Calculated properties

We ran DFT (r2SCAN) on the (110) surface of RuPtNi2Al4 (space group P4mm) (8.5 Å film) and found that its nearest-neighbor distance averaged over all atoms is 2.476 angstrom, its film thickness measured between the outermost atomic centers is 6.585 angstrom and its separation of the closest pair of atoms is 2.364 angstrom. We ran rVV10 on tellurium incorporated on the bromine sublattice (Te_Br) in WCl₃Br (space group C2/m, No. 12) (1 out of 6) and found that its substitutional energy is 1.63 eV. In the lab, bulk NbS2 (phase not stated) shows a band gap of 0 eV (a metal, no gap). When a two-dimensional (2D) nanosheet of NbS₂ (niobium disulfide) (space group R3m, No. 160) (layer number N = 1) is calculated with HISS, the calculated energy gap is 0.00 eV. When the neutral xenon interstitial (Xeᵢ) in LiCa₂NSe (space group P4/mmm, No. 123) (40-atom simulation cell, with respect to the elemental phases) is calculated with SevenNet-l3i5+D3(BJ) (machine-learned potential), the energy of formation is 4.71 eV. We ran hybrid DFT (HSE06) on the (010) facet of CoNiB (space group Fdd2, No. 43) (film thickness 6.9 Å) (remark: doubtful: it includes the strain energy of another functional's geometry) and found that its surface energy per unit area is 2.41 J/m^2. We ran DFT (r2SCAN) on zinc incorporated on the gold sublattice (Zn_Au) in La₃AuGa₃Ge₂ (space group P31m, No. 157) (1 out of 6) (remark: doubtful: the cells may differ in a second way, such as a distortion that only some of them made, so their differences needn't come from the stated change) and found that its substitutional energy is 0.50 eV. We ran DFT (LDA) on ScPt₂Si (space group Cmcm, No. 63) (remark: doubtful: it includes the strain energy of another functional's geometry) and found that its E_f is -1.17 eV/atom. We ran r²SCAN0 on IrAsTe (space group Pca2₁, No. 29) and found that its calculated energy gap is 2.37 eV. We ran r²SCAN+D3(BJ)-ATM on Hf6GaSb2 (space group P-62m) and found that its mean density of states in a window of roughly ±0.2 eV centred on EF is 0.304 states/eV per atom. We ran DFT (LDA) on the (110) facet of PdAuSn (space group I4mm, No. 107) (film thickness 15.0 Å) and found that its mean density of states in a window of roughly ±0.2 eV centred on EF is 0.336 states/eV per atom. We ran DFT (PBEsol) on the (010) facet of PdNiGe₂ (space group P2₁/m, No. 11) (film thickness 3.5 Å) and found that its surface energy per unit area is 1.29 J/m^2. We ran DFT (r2SCAN) on a neutral Ga vacancy in W2GaSi3 (space group P4mm) (24-atom cell) and found that its mean density of states in a window of roughly ±0.4 eV centred on EF is 0.443 states/eV per atom. We ran DFT (r2SCAN) on the (10-11) facet of SrO (strontium oxide) (space group P6₃/mmc, No. 194) (film thickness 14.9 Å) and found that its surface energy per unit area is 1.05 J/m^2. We ran hybrid DFT (HSE06) on the (001) surface of Hf4NbN4 (space group I4/m) (6.8 Å film) and found that its mean density of states in a window of roughly ±0.2 eV centred on EF is 0.356 states/eV per atom. We ran SevenNet-0+D3(BJ) (machine-learned potential) on lead incorporated on the lithium sublattice (Pb_Li) in LiNb₃O₈ (lithium triniobate) (space group Cm, No. 8) (1 out of 4) and found that its substitutional energy is 1.98 eV. When Pb₄SnS₅ (space group C2/m, No. 12) is calculated with PET-OMAD-S (machine-learned potential) (remark: without LO-TO splitting), the maximum zone-center phonon frequency (no LO-TO splitting) is 209 1/cm. We ran hybrid DFT (HSE06) on the (010) facet of Y₂Al (space group Pnma, No. 62) (film thickness 10.1 Å) and found that its mean density of states in a window of roughly ±0.2 eV centred on EF is 0.650 states/eV per atom. We ran DFT (PBEsol) on a neutral vacant aluminum site (Va_Al) (site 2 of 4) in Al₆As₅Sb (space group Pmm2, No. 25) (48 atoms/cell) and found that its calculated width of the largest electronic gap close to EF is 0.827 eV and its calculated energy of the lowest unoccupied state relative to the highest occupied state is 0.000 eV. When germanium incorporated on the carbon sublattice (Ge_C) in Mg₂Rh₆C (space group Fm-3m, No. 225) (1 out of 4) is calculated with hybrid DFT (HSE06), the substitutional energy is 1.65 eV. When a neutral vacant nitrogen site (Va_N) in Hf₂AlN MAX phase (32-atom simulation cell, with respect to the elemental phases) is calculated with DFT (PBEsol), the energy of formation is 4.70 eV. Experimentally, undoped SnS2 (4-layer polytype, P63mc) has a band gap of 2.22 eV (optical absorption). When beryllium incorporated on the tin sublattice (Be_Sn) in 4H-tin disulfide (1 out of 8) is calculated with HSE06+D3(BJ), the calculated width of the largest electronic gap close to EF is 2.000 eV and the calculated energy of the lowest unoccupied state relative to the highest occupied state is 2.000 eV. We ran DFT (r2SCAN) on Ag2In3 (space group C2/m) and found that its separation of the closest pair of atoms is 2.920 angstrom. We ran PET-OMAD-S (machine-learned potential) on a neutral vacant tungsten site (Va_W) (next to 8 Pt and 4 W) in WPt (space group Amm2, No. 38) (in the platinum-rich limit, using a cell of 36 atoms) and found that its energy of formation is 2.20 eV. We ran hybrid DFT (HSE06) on a neutral Al vacancy (next to 12 Ti) in Ti8Al3 (space group C2/m) (33-atom cell) and found that its mean density of states in a window of roughly ±0.4 eV centred on EF is 0.697 states/eV per atom.